Computed values

* As2S (C2/c): r2SCAN ρ_calc 3.42 g/cm3, energy relative to the most stable decomposition products 72 meV/atom, cohesive energy 2.94 eV/atom
* CrAs2O7 (C2/c): r2SCAN+U calculated bandgap 0.00 eV
* Ti2NiSb6 (I4/m): r2SCAN mean atomic volume 21.2 Å³ per atom
* MgAl2Te4 (I-4): HSE06 calculated bandgap 3.00 eV
* Fe2BrF5 (P4/mmm): r2SCAN ρ_calc 3.62 g/cm3, energy relative to the most stable decomposition products 41 meV/atom, cohesive energy 4.14 eV/atom
* Sr2TaVO6 (P4/mbm): r2SCAN+U net spin moment 0.00 Bohr magnetons per atom
* LiMgAgC4 (C2): r2SCAN mean atomic volume 14.9 Å³ per atom
* h-GaTe: HSE06 calculated minimum direct band gap 1.49 eV; vs lab value: GaTe (P63/mmc): smallest direct gap 1.45 eV (film, optical transmission)